Computed values

Q: What does r2SCAN give for V₅InC₂ (No. 71)?
A: The V/N is 12.0 Å^3/atom.

Q: What does r2SCAN give for CoCu4In3 (P3m1)?
A: The V/N is 16.3 Å^3/atom.

Task: estimate the r2SCAN+D3(BJ) result for Ti₂N₂BrI (No. 25).
Answer: V/N 19.5 Å^3/atom

Q: What does EAM (force field) give for Ni3Al5 (C2/m) (+3% biaxial strain in the (001) plane)?
A: The V/N is 13.4 Å^3/atom.

Q: What does HISS give for VNb (No. 25) (remark: doubtful: it relaxed to a cell whose proportions differ from the given one's by over 8%)?
A: The V/N is 15.6 Å^3/atom.

Q: What does EAM (force field) give for ZrAuAl (No. 74)?
A: The V/N is 19.3 Å^3/atom.

Q: What does r2SCAN+rVV10 give for Ca₄Pd₃PtZn₂ (No. 5)?
A: The V/N is 20.8 Å^3/atom.

Task: estimate the HSE06 result for Ba2IrHgN (P4/mmm).
Answer: V/N 26.0 Å^3/atom

Q: What does PBEsol give for HfPd2 (I4/mmm)?
A: The V/N is 16.4 Å^3/atom.

Task: estimate the PBEsol result for TiCr2AlC2 (P63/mmc).
Answer: V/N 10.6 Å^3/atom

Task: estimate the PBEsol+D3(BJ)-ATM result for cubic palladium diselenide.
Answer: V/N 18.8 Å^3/atom
Experiment gives PdSe2 (Pbca) a volume of 21.20 Å³/atom (diffraction).

Task: estimate the HSE06 result for Lu₂FeGaC (No. 123).
Answer: V/N 16.7 Å^3/atom

Q: What does PBEsol give for Pb₂HgSe₂Cl₂ (No. 12)?
A: The V/N is 30.5 Å^3/atom.

Task: estimate the BEEF-vdW result for La3LuCo4Sn2 (Amm2) (at 1.5 GPa) (remark: doubtful).
Answer: V/N 21.4 Å^3/atom

Q: What does PET-MAD-S 1.6+D3(BJ) (machine-learned potential) give for B2ClBr5 (Pm) (at 4 GPa)?
A: The V/N is 23.2 Å^3/atom.

Task: estimate the vdW-DF-cx result for TaW₄ (No. 87).
Answer: V/N 16.0 Å^3/atom

Task: estimate the r2SCAN result for Sc4PdNi3 (R-3m) (-2% biaxial strain in the (0001) plane).
Answer: V/N 15.9 Å^3/atom

Q: What does PBEsol give for SrCaPt₆Al₄ (No. 191)?
A: The V/N is 17.7 Å^3/atom.

Task: estimate the PBEsol result for SnNb2O6 (C2/c) (-1.2% uniaxial strain along [100]).
Answer: V/N 12.8 Å^3/atom
When unstrained SnNb2O6 (C2/c) is measured, the volume is 12.87 Å³/atom (diffraction).

Q: What does PET-OMat-S+D3(BJ) (machine-learned potential) give for indium oxide (No. 12) (at 5 GPa)?
A: The V/N is 12.2 Å^3/atom.
When In2O3 (R-3c) at ambient pressure is measured, the volume is 12.61 Å³/atom (diffraction).

Task: estimate the r2SCAN result for HfTa₂TiO₈ (No. 10).
Answer: V/N 11.8 Å^3/atom

Q: What does HISS give for La₃Si₂C₂ (No. 139)?
A: The V/N is 21.5 Å^3/atom.

Task: estimate the PBEsol result for HfRh₂Cu (No. 123).
Answer: V/N 14.3 Å^3/atom

Task: estimate the r2SCAN result for H₂CdF₄ (No. 12) (at 5 GPa).
Answer: V/N 9.5 Å^3/atom

Q: What does HSE06 give for aluminum nitride (No. 225)?
A: The V/N is 8.2 Å^3/atom.
In experiments on AlN (P63mc), the volume is 10.43 Å³/atom (diffraction).

Task: estimate the PBEsol result for Sc₈B₂N₂Se₃S (No. 12).
Answer: V/N 15.8 Å^3/atom

Task: estimate the r2SCAN result for Ti₄CrMoPt₂ (No. 123) (remark: doubtful: the cells may be in different spin or electronic states, so their differences needn't come from the stated change).
Answer: V/N 15.1 Å^3/atom

Task: estimate the HSE06 result for In₅AlAs₂P₄ (No. 1) (+0.5% biaxial strain in the (010) plane).
Answer: V/N 25.7 Å^3/atom

Task: estimate the PBEsol result for Y₂Ga₄AlBN₈ (No. 38).
Answer: V/N 11.4 Å^3/atom

Q: What does rev-vdW-DF2 give for Ag₂PF₈ (No. 12)?
A: The V/N is 13.8 Å^3/atom.

Task: estimate the MACE-MPA-0 (machine-learned potential) result for Ba₃Cu₄Sb₄ (No. 12) (at 8 GPa).
Answer: V/N 23.9 Å^3/atom

Q: What does r2SCAN give for Pu₄SeS₃ (No. 221)?
A: The V/N is 23.5 Å^3/atom.